| Crystal | Symmetry | System | Method | Result | measured |
|---|---|---|---|---|---|
| Hf2Ir2Co2GaAl | P-4m2 | -0.8% biaxial strain in the (001) plane | DFT-r2SCAN | density of states within about 0.2 eV of the Fermi level 0.247 states/eV per atom; spin polarisation near the Fermi level 98.93 %; largest spin moment on one atom 1.241 μB | - |
| rhombohedral Hf₂V₃Cu | R-3m | - | DFT-r2SCAN | density of states within about 0.2 eV of the Fermi level 1.022 states/eV per atom | - |
| monoclinic VSnTaS₆ | Cm | - | vdW-DF-cx | density of states within about 0.2 eV of the Fermi level 0.435 states/eV per atom; spin polarisation near the Fermi level 50.95 %; largest spin moment on one atom 1.481 μB | - |
| HfAu5 | Cmmm | on the lattice of HfRh5 | DFT-PBEsol | density of states within about 0.2 eV of the Fermi level 0.486 states/eV per atom | - |
| hexagonal Ti₃Pd₃Si₂Ge | P-6 | - | rSCAN | density of states within about 0.2 eV of the Fermi level 0.498 states/eV per atom | - |
| trigonal Ni₃Zn₂Sn | P-3m1 | - | DFT-PBEsol | density of states within about 0.2 eV of the Fermi level 0.497 states/eV per atom | - |
| Heusler TaCo₂Al | - | +2% biaxial strain in (110), no Poisson relaxation | OFR2 | density of states within about 0.2 eV of the Fermi level 0.234 states/eV per atom; mean Fermi velocity 4.330 10⁵ m/s; spin polarisation near the Fermi level 99.99 %; largest spin moment on one atom 1.068 μB; energy relative to the unstrained cell 14.67 meV/atom; mean in-plane stress, positive in tension 9.503 GPa | unstrained TaCo2Al (Fm-3m): ordered moment = 0.75 μB (for Co) |
| Cu2Sb-type MnAlGe | P4/nmm | +1% uniaxial strain along [100], other dimensions held | rev-vdW-DF2+SOC | density of states within about 0.2 eV of the Fermi level 0.575 states/eV per atom; largest spin moment on one atom 1.743 μB; largest orbital moment on one atom, in size 0.021 μB | unstrained MnAlGe (P4/nmm): ordered moment = 1.4 μB (powder, for Mn, neutron diffraction) |
| tetragonal CoCu₃ | P4/nmm | - | BEEF-vdW | density of states within about 0.2 eV of the Fermi level 0.542 states/eV per atom; spin polarisation near the Fermi level -44.52 % | - |
| orthorhombic NiPt | Pmma | 3 GPa | MS1 | density of states within about 0.2 eV of the Fermi level 0.632 states/eV per atom; mean Fermi velocity 4.045 10⁵ m/s; spin polarisation near the Fermi level -34.51 %; largest spin moment on one atom 1.128 μB | Ni0.5Pt0.5 (alloy, Fm-3m) at ambient pressure: ordered moment = 0.28 μB (for Ni, magnetic diffuse neutron scattering) |
| trigonal ordered In₀.₅Al₀.₅BP₂ | P3m1 | - | DFT-PBEsol | density of states within about 0.2 eV of the Fermi level 0.145 states/eV per atom | - |
| cubic NiSc | Pm-3m | - | DFT-r2SCAN | density of states within about 0.2 eV of the Fermi level 0.620 states/eV per atom; mean Fermi velocity 6.518 10⁵ m/s | - |